Sn6Al2PN in C2/m, No. 12 by GGA-PBEsol → V/N 21.6 Å³/atom
Mo2IrAg2Pt3 in Pmm2, No. 25, -2% strain applied along the [001] axis by GGA-PBEsol → V/N 15.0 Å³/atom
VAs in I41md by r2SCAN0 → V/N 14.3 Å³/atom
Bi2Ge3O9 in P6_3/m, No. 176 by PET-OMat-S+D3(BJ) (machine-learned potential) → V/N 15.1 Å³/atom; vs measured: volume 14.86 Å³/atom (diffraction)
hexagonal-diamond Ge, (11-20) in-plane biaxial strain of +4.5% by HSE → V/N 24.7 Å³/atom; vs measured: unstrained Ge (Fd-3m): volume 22.63 Å³/atom (298 K, diffraction)
Ni2ZrTi in C2/m, at 7.5 GPa by EAM (force field) (remark: doubtful: it relaxed to a cell whose proportions differ from the given one's by over 8%) → V/N 14.2 Å³/atom
Sb2Al3PAs4 in Imm2 by WC → V/N 26.6 Å³/atom
Rb2CaMgSb2 in P-4m2, No. 115, +0.5% strain applied along the [001] axis by SCAN0 → V/N 37.1 Å³/atom
C14H22Cl2Cu2N4O2 in P-1, at 4 GPa by HSE06+D3(BJ) → V/N 7.9 Å³/atom; vs measured: C14H22Cl2Cu2N4O2 (P-1) at ambient pressure: volume 9.98 Å³/atom (293 K, diffraction)
Sc3Ru2Ga in P4/mmm, -1% biaxial strain in the (001) plane by HSE → V/N 16.9 Å³/atom
C5H3At2N in Fmm2, No. 42 by BEEF-vdW → V/N 20.2 Å³/atom
CuWS4 in P2/c, at 6 GPa by r2SCAN+SOC → V/N 16.9 Å³/atom
C2N4O4Se3 in C2/c, No. 15 by HSE06+D3 → V/N 17.0 Å³/atom
Co2Pt2Cu3 in I4mm by EAM (force field) → V/N 12.3 Å³/atom
D03 Cu3Sn, 16 GPa by AM05 → V/N 12.6 Å³/atom; vs measured: Cu3Sn (Cmcm) at ambient pressure: volume 14.29 Å³/atom (293 K, diffraction)
Pb4Zn2Se3Te3 in C2/m by GGA-PBEsol → V/N 27.5 Å³/atom